DFT results

## MgGeN2 (space group #160)
GGA-PBEsol results
remark: without LO-TO splitting
highest phonon wavenumber at q = 0 (without LO–TO splitting): 820 cm^-1

## WMoCu5Ir (space group Amm2)
r²SCAN results
theoretical band gap: 0.00 eV

## InBN2 (space group #156)
HSE06@PBE results
theoretical band gap: 1.88 eV

## TiCrS3 (space group R3c)
GGA-PBE results
magnetic moment per atom: 0.40 μ_B/atom

## Ni6PtFe (space group #25), +1.5% biaxial strain in (001), no Poisson relaxation
GGA-PBEsol results
density of states within about 0.2 eV of the Fermi energy: 1.307 states/eV per atom
spin polarisation of the electronic states near the Fermi level: -70.47 %
maximum local spin moment: 2.898 μ_B
mean biaxial stress (tension positive): 7.139 GPa

## AlNi (space group #194)
GGA-PBE results
atomic volume: 12.6 Å^3/atom
measured: AlNi (Pm-3m): volume = 11.96 Å³/atom (diffraction)

## HfZrGeSiO8 (space group I-4), -0.8% uniaxial strain along [001]
GGA-PBEsol results
atomic volume: 9.9 Å^3/atom

## YAgZnP2 (space group P3m1)
LDA results
theoretical band gap: 0.20 eV

## ordered Ga0.5Al0.5As0.5P0.5 (space group #8), ε_[100] = +1.5%, uniaxial
r²SCAN results
orientationally averaged effective hole mass (harmonic average): 0.259 m₀
strain energy per atom: 1.961 meV/atom
axial stress under uniaxial loading (tensile positive): 1.945 GPa

## ordered Sn0.5Ge0.25Si0.25 (space group #25)
PET-MAD-S 1.6 (machine-learned potential) results
formation energy from the elements: 0.12 eV per atom

## SbTe4 (space group P4/mcc), -1.5% biaxial strain in the (001) plane
GGA-PBE results
atomic volume: 33.1 Å^3/atom

## ordered W0.5Mo0.5SSe (space group #6), biaxially strained by -1.5% in the (001) plane
GFN1-xTB (tight binding) results
orientationally averaged effective hole mass (harmonic average): 1.095 m₀
strain energy per atom: 5.068 meV/atom
mean biaxial stress (tension positive): -3.036 GPa

## WTeO6 (space group #123), under 5 GPa pressure
LDA results
atomic volume: 13.2 Å^3/atom

## W2Se3Te (space group P3m1)
rev-vdW-DF2 results
electron effective mass: 0.48 m₀

## Fe2PtPd9 (space group P4/mmm)
GGA-PBE results
magnetic moment per atom: 0.79 μ_B/atom

## ordered Mg0.25Cd0.25Zn0.5S (space group #6)
GGA-PBEsol results
electron effective mass: 0.18 m₀

## K2TaNbO6 (space group P4/mmm), +5.4% shear strain between [001] and [100]
LDA results
remark: doubtful
orientationally averaged effective hole mass (harmonic average): 1.480 m₀

## AgYSTe (space group #25)
r²SCAN results
orientationally averaged effective hole mass (harmonic average): 0.648 m₀

## ordered In0.5Ga0.25Al0.25Sb (space group #156), -3.6% biaxial strain in (11-20), no Poisson relaxation
GGA-PBE results
remark: doubtful
strain energy per atom: 29.35 meV/atom

## α-GeTe (space group R3m), -0.8% biaxial strain in the (0001) plane
MACE-MPA-0 (machine-learned potential) results
atomic volume: 28.4 Å^3/atom
measured: unstrained GeTe (Fm-3m): volume = 27.27 Å³/atom (diffraction)

## Sn3Mg2O5 (space group #160), in the Mg2Zn3O5 lattice
GGA-PBE results
average nearest-neighbor distance: 2.112 Å
mean distance d_avg of the 4 nearest atoms from the Sn site: 2.205 Å

## ZrSnSe4, sheet, on the lattice of VSnSe4
GGA-PBE results
electron work function: 5.63 eV

## wurtzite AlN, uniaxial ε_[0001] = +2%, ε⊥ = 0
PBE0 results
theoretical band gap: 6.16 eV
measured: unstrained AlN (P63mc): band gap = 6.23 eV (300 K)

## Fe3AsO7 (space group #160), FM
GGA-PBE results
magnetic moment per atom: 1.36 μ_B/atom